First-principles data

1. barium yttrium niobate (#225), +2% biaxial (111) strain at constant perpendicular cell length: GGA-PBEsol average nearest-neighbour interatomic distance 2.222 Å, smallest first-neighbour distance of barium 2.963 Å, largest Ba–ligand distance in the first coordination shell 3.034 Å
2. TiMoN2 (P-3m1), +1.5% biaxial strain in the (0001) plane: GGA-PBEsol calculated band gap E$_g$ 0.00 eV
3. Co$_3$GaGeMn$_3$ (#99): GGA-PBE magnetic moment 1.18 μB/atom
4. AgPd$_2$ (#63), at 8 GPa: PET-MAD-S 1.6 (machine-learned potential) atomic volume 14.9 Å^3/atom
5. cuprite dicopper oxide, -2% [110] uniaxial strain: GGA-PBEsol harmonic average of the effective mass of holes over crystal directions 0.341 m_0, ΔE vs. the undeformed cell 0.182 meV atom⁻¹, uniaxial stress (+ tensile, − compressive) -0.166 GPa; vs measured: unstrained Cu2O (Pn-3m): hole mass = 0.56 m_e
6. ScAgS2 (R3m): GGA-PBEsol electron effective mass 0.65 m_0
7. ScAlO3 (R32): MACE-MPA-0+D3(BJ) (machine-learned potential) lowest ω$_{opt}$(Γ) (< 0 if imaginary) 203.7 cm-1
8. LaY2AlO6 (P3m1): r²SCAN atomic volume 13.1 Å^3/atom
9. I$_6$K$_4$Pb (#55), cell parameters taken from Tl$_4$PbI$_6$: HSE03 calculated band gap E$_g$ 3.60 eV
10. BaO$_2$STi (#6), -2.4% strain along the [010] axis, no transverse cell relaxation: r²SCAN (remark: doubtful) electron effective mass 1.19 m_0
11. Fe$_9$Pd$_2$Pt (#65): PET-OMat-S (machine-learned potential) lowest ω$_{opt}$(Γ) (< 0 if imaginary) -36.65 cm-1
12. Pd$_3$Si$_3$VZr$_2$ (#38): GGA-PBE formation energy per atom -0.80 eV/atom
13. Mo$_3$S$_4$Te$_4$W (#6), +1.5% biaxial (001) strain at constant perpendicular cell length: r2SCAN+D3(BJ) average nearest-neighbour interatomic distance 2.534 Å, smallest first-neighbour distance of tungsten 2.389 Å, largest W–ligand distance in the first coordination shell 2.857 Å
14. AlBiLa$_2$O$_6$ (#187): r²SCAN formation energy per atom -2.93 eV/atom
15. HgIPSr (#25): r2SCAN+D3(BJ)-ATM bulk modulus K 26 GPa
16. LaY2ScO6 (P3m1): WC electron effective mass 1.21 m_0
17. Mn$_2$O$_6$TiZr (#146), (0001) in-plane biaxial strain of +3.6%: RPBE (remark: not the ground state) maximum spin magnetic moment on a single atom 4.380 μ_B
18. C$_3$Si$_2$ (#160): r2SCANh calculated minimum direct band gap 2.481 eV
19. CdPd$_2$ (#194): PET-MAD-S 1.6 (machine-learned potential) second-order elastic constant C$_{11}$ 159.8 GPa, second-order elastic constant C$_{12}$ 113.0 GPa, second-order elastic constant C$_{13}$ 92.42 GPa, second-order elastic constant C$_{33}$ 180.9 GPa, second-order elastic constant C$_{44}$ -39.90 GPa
20. Al$_2$Mo (#123), +1.5% biaxial (001) strain at constant perpendicular cell length: GGA-PBE density of states within about 0.2 eV of the Fermi energy 0.510 states/eV per atom, average Fermi velocity 3.989 10⁵ m/s, ΔE vs. the undeformed cell 5.964 meV atom⁻¹, average in-plane stress (σ$_{xx}$ + σ$_{yy}$)/2 (tensile > 0) 3.200 GPa
21. ordered Sn$_{0.1}$Ge$_{0.9}$ (#44): GGA-PBE density of states within about 0.2 eV of the Fermi energy 0.044 states/eV per atom
22. pyrophanite (MnTiO3) (R-3): PET-OMat-S (machine-learned potential) atomic volume 11.3 Å^3/atom; vs measured: volume = 10.89 Å³/atom (diffraction)
23. LaO$_8$Ta$_2$Y (#5): r²SCAN (remark: without LO-TO splitting) ω$_{max}$(Γ) 813 cm-1
24. ordered Cd$_{0.75}$Zn$_{0.25}$Se (#215), cell parameters taken from Cd$_3$ZnS$_4$: Stillinger-Weber (force field) lowest ω$_{opt}$(Γ) (< 0 if imaginary) 102.7 cm-1